PBEsol gives HfPb₂GeO₈ [Cmm2, #35] a lowest ω_opt(Γ) (< 0 if imaginary) of 63.93 cm^-1, an average lattice thermal conductivity at room temperature of 10.32 W/m·K and a lattice thermal conductivity (κxx + κyy + κzz)/3 at room temperature with one isotope per element of 10.37 W/m·K. PBEsol gives NiCuAg₂ [C2/m, #12] a volume per atom of 14 A^3/atom. PBEsol gives CdZnGeSe₄ [I-4, #82] (ε = +2.4% along [100], all other strain components zero) (remark: doubtful) a relative permittivity εr (electronic contribution, averaged over directions) of 8.591 and a direction-averaged n(0) of 2.931. TM predicts that famatinite (Cu₃SbS₄) (+0.8% (100) biaxial strain) has a calculated VBM–CBM gap of 0.0 eV. In experiments on unstrained Cu3SbS4 (famatinite, I-42m), the band gap is 0.74 eV (298 K). PBEsol predicts that V₄GaSnC₂ [P-6m2, #187] (remark: without LO-TO splitting) has a highest optical phonon frequency at Γ of 698 cm^-1. PET-OMAD-S (machine-learned potential) gives ordered Hf₀.₂₅Zr₀.₇₅IrAs [P-43m, #215] a volume per atom of 19 A^3/atom. PET-MAD-S 1.6+D3(BJ) (machine-learned potential) gives LiTaRuSi [F-43m, #216] a lowest ω_opt(Γ) (< 0 if imaginary) of 203.0 cm^-1, an average lattice thermal conductivity at room temperature of 19.53 W/m·K and a lattice thermal conductivity (κxx + κyy + κzz)/3 at room temperature with one isotope per element of 19.88 W/m·K. HSE06 predicts that RuMoSi₄C₆ [P3m1, #156] has a lowest ω_opt(Γ) (< 0 if imaginary) of 77.15 cm^-1. PBEsol gives ZrTa3Si3GeTe4 [Cm] a calculated VBM–CBM gap of 0.0 eV. PBEsol gives Cs₂SiH₆ [Fm-3m, #225] a volume per atom of 16 A^3/atom. PET-MAD-S 1.6 (machine-learned potential) gives Ru₄RhAl [P-6m2, #187] (remark: without LO-TO splitting) a highest optical phonon frequency at Γ of 342 cm^-1. PBEsol gives NiAs-type TiAs a phonon-limited basal-plane resistivity at room temperature of 50.96 micro-ohm cm, a phonon resistivity ρph parallel to c at room temperature of 24.77 micro-ohm cm, a λe-ph of 0.345 and an electronic mean free path ℓ at room temperature of 3.599 nm. PBEsol gives CaHg₂Cd₂S₅ [Imm2, #44] (remark: without LO-TO splitting) a highest optical phonon frequency at Γ of 319 cm^-1. TM gives Ag₃Te [Pm-3m, #221] a volume per atom of 19 A^3/atom. CAM-B3LYP gives ordered MgSn₀.₅Si₀.₅As₂ [I-4, #82] a volume per atom of 25 A^3/atom. r2SCAN predicts that theta-Al₂O₃ (-1% (001) biaxial strain) (remark: without LO-TO splitting) has a highest optical phonon frequency at Γ of 848 cm^-1. In experiments on unstrained Al2O3 (corundum, R-3c), the highest zone-centre phonon is 751 cm⁻¹ (ceramic, Raman backscattering).